PBEsol predicts that NiCo6In (P4/mmm) has a ρ$_{calc}$ of 9.555 g/cc, a ⟨d$_{NN}$⟩ of 2.453 Å, a lattice parameter a of 3.576 Å, a lattice parameter c of 7.165 Å and an average distance from the In site to its 12 nearest neighbors of 2.601 Å. PBEsol predicts that La2FeIn (P4/mmm) has a ρ$_{calc}$ of 7.492 g/cc, a ⟨d$_{NN}$⟩ of 3.079 Å, a lattice parameter a of 3.427 Å, a lattice parameter c of 8.463 Å and an average distance from the La site to its 13 nearest neighbors of 3.306 Å. r2SCAN gives SnNi$_{3}$Au$_{3}$In$_{3}$ (P3m1) a ρ$_{calc}$ of 10.68 g/cc, a ⟨d$_{NN}$⟩ of 2.607 Å, a lattice parameter a of 4.205 Å, a lattice parameter c of 12.49 Å and an average distance from the Sn site to its 11 nearest neighbors of 3.035 Å. HSE06 gives In$_{2}$Sc$_{3}$GaN$_{6}$ (Pm) a ρ$_{calc}$ of 6.261 g/cc, a ⟨d$_{NN}$⟩ of 2.215 Å, a lattice parameter a of 5.545 Å, a length of lattice vector b of 3.192 Å, a lattice parameter c of 7.766 Å and an interaxial angle β in the conventional cell of 90.42 °. PBEsol gives NaSrSb (P63/mmc) a ρ$_{calc}$ of 4.157 g/cc, a ⟨d$_{NN}$⟩ of 3.294 Å, a lattice parameter a of 5.610 Å, a lattice parameter c of 6.812 Å and an average distance from the Na site to its 14 nearest neighbors of 3.623 Å. r2SCAN gives NiAuPd$_{3}$Al (P$\bar{6}$m2) a ρ$_{calc}$ of 11.31 g/cc, a ⟨d$_{NN}$⟩ of 2.552 Å, a lattice parameter a of 4.399 Å, a lattice parameter c of 5.272 Å and an average distance from the Al site to its 11 nearest neighbors of 2.725 Å. PBEsol predicts that MnFePtCo (Imm2) has a ρ$_{calc}$ of 12.77 g/cc, a ⟨d$_{NN}$⟩ of 2.533 Å, a lattice parameter a of 3.584 Å, a length of lattice vector b of 3.630 Å, a lattice parameter c of 7.290 Å and an average distance from the Co site to its 12 nearest neighbors of 2.560 Å. r2SCAN predicts that Ca$_{5}$In$_{4}$Al (P4/mmm) has a ρ$_{calc}$ of 4.104 g/cc, a ⟨d$_{NN}$⟩ of 3.293 Å, a lattice parameter a of 3.812 Å, a lattice parameter c of 19.12 Å and an In-site bond distance averaged over the first neighbor shell of 3.455 Å. r2SCAN gives Ba$_{2}$NCl (R$\bar{3}$m) a ρ$_{calc}$ of 4.851 g/cc, a ⟨d$_{NN}$⟩ of 2.923 Å, a lattice parameter a of 4.100 Å, a lattice parameter c of 22.86 Å and an average distance from the Ba site to its 3 nearest neighbors of 2.788 Å. r2SCAN predicts that Sn$_{2}$Zn$_{5}$Se$_{2}$Te$_{5}$ (R3m) has a ρ$_{calc}$ of 5.235 g/cc, a ⟨d$_{NN}$⟩ of 2.645 Å, a lattice parameter a of 4.254 Å, a lattice parameter c of 82.58 Å and an average distance from the Sn site to its 4 nearest neighbors of 3.048 Å. r2SCAN gives CdHg$_{4}$S$_{2}$Se$_{3}$ (Imm2) a ρ$_{calc}$ of 7.218 g/cc, a ⟨d$_{NN}$⟩ of 2.610 Å, a lattice parameter a of 4.297 Å, a length of lattice vector b of 4.300 Å, a lattice parameter c of 30.27 Å and an average distance from the Hg site to its 4 nearest neighbors of 2.636 Å. r2SCAN gives MgNi2Zn3Si2 (P3m1) a ρ$_{calc}$ of 5.989 g/cc, a ⟨d$_{NN}$⟩ of 2.442 Å, a lattice parameter a of 3.979 Å, a lattice parameter c of 7.969 Å and an average distance from the Ni site to its 11 nearest neighbors of 2.559 Å. r2SCAN predicts that PdTe (Fm$\bar{3}$m) (+0.5% biaxial strain parallel to (001)) has a ρ$_{calc}$ of 8.924 g/cc, a ⟨d$_{NN}$⟩ of 2.779 Å, a minimum first-shell coordination distance d$_{min}$ of Pd of 2.779 Å, a largest Pd–ligand distance in the first coordination shell of 2.799 Å and a strain perpendicular to the (001) plane of -0.240 %. As measured, unstrained PdTe (kotulskite, nickeline type, P63/mmc) has a density of 9.18 g/cm³. r2SCAN gives Hf$_{2}$InP (P6$_{3}$/mmc) a ρ$_{calc}$ of 10.19 g/cc, a ⟨d$_{NN}$⟩ of 2.655 Å, a lattice parameter a of 3.547 Å, a lattice parameter c of 15.04 Å and an average distance from the P site to its 6 nearest neighbors of 2.512 Å. r2SCAN predicts that AuPd$_{2}$Sn$_{2}$ (Pmma) has a ρ$_{calc}$ of 11.25 g/cc, a ⟨d$_{NN}$⟩ of 2.761 Å, a lattice parameter a of 5.702 Å, a length of lattice vector b of 4.344 Å, a lattice parameter c of 7.714 Å and a Pd-site bond distance averaged over the first neighbor shell of 2.833 Å. PBEsol predicts that MnCo7 (I4/mmm) has a ρ$_{calc}$ of 9.016 g/cc, a ⟨d$_{NN}$⟩ of 2.398 Å, a lattice parameter a of 3.939 Å, a lattice parameter c of 11.10 Å and an average distance from the Co site to its 8 nearest neighbors of 2.409 Å. PBEsol predicts that YLa$_{2}$O$_{4}$Cl (P4/mmm) has a ρ$_{calc}$ of 5.465 g/cc, a ⟨d$_{NN}$⟩ of 2.426 Å, a lattice parameter a of 3.954 Å, a lattice parameter c of 9.059 Å and an average distance from the Y site to its 8 nearest neighbors of 2.396 Å. r2SCAN gives Na$_{2}$AgAuTe$_{2}$ (Ama2) a ρ$_{calc}$ of 6.307 g/cc, a ⟨d$_{NN}$⟩ of 2.928 Å, a lattice parameter a of 8.329 Å, a length of lattice vector b of 16.30 Å and a lattice parameter c of 9.404 Å. r2SCAN gives Cs$_{2}$PtTeO$_{6}$ (P$\bar{3}$m1) a ρ$_{calc}$ of 5.841 g/cc, a ⟨d$_{NN}$⟩ of 2.224 Å, a lattice parameter a of 6.429 Å, a lattice parameter c of 5.436 Å and an average distance from the Pt site to its 6 nearest neighbors of 2.048 Å. PBEsol gives ScAgOSe (P4/nmm) a ρ$_{calc}$ of 6.373 g/cc, a ⟨d$_{NN}$⟩ of 2.407 Å, a lattice parameter a of 3.752 Å, a lattice parameter c of 9.175 Å and an average distance from the Sc site to its 4 nearest neighbors of 2.111 Å. r2SCAN+rVV10 gives As2SbTe3 (P-3m1) a ρ$_{calc}$ of 6.330 g/cc, a ⟨d$_{NN}$⟩ of 2.875 Å, a lattice parameter a of 4.120 Å, a lattice parameter c of 23.35 Å and an average distance from the As site to its 6 nearest neighbors of 2.919 Å. HSE06 gives RbCrTe$_{2}$O$_{8}$ (P$\bar{3}$) a ρ$_{calc}$ of 4.077 g/cc, a ⟨d$_{NN}$⟩ of 1.933 Å, a lattice parameter a of 5.187 Å, a lattice parameter c of 9.101 Å and an average distance from the Te site to its 4 nearest neighbors of 1.811 Å. r2SCAN+D3(BJ) predicts that C$_{2}$N$_{2}$Se$_{3}$ (Pnma) has a ρ$_{calc}$ of 3.252 g/cc, a ⟨d$_{NN}$⟩ of 1.524 Å, a lattice parameter a of 9.973 Å, a length of lattice vector b of 13.39 Å, a lattice parameter c of 4.418 Å and a Se-site bond distance averaged over the first neighbor shell of 2.093 Å. Experimentally, it has a = 10.14, b = 13.451, c = 4.514 Å (diffraction structure refinement, on the paper's own axes). r2SCAN gives Sr4In2Zn6Sn3Ge5 (Fmm2) a ρ$_{calc}$ of 6.073 g/cc, a ⟨d$_{NN}$⟩ of 2.778 Å, a lattice parameter a of 9.163 Å, a length of lattice vector b of 9.275 Å, a lattice parameter c of 21.77 Å and a Zn-site bond distance averaged over the first neighbor shell of 2.749 Å.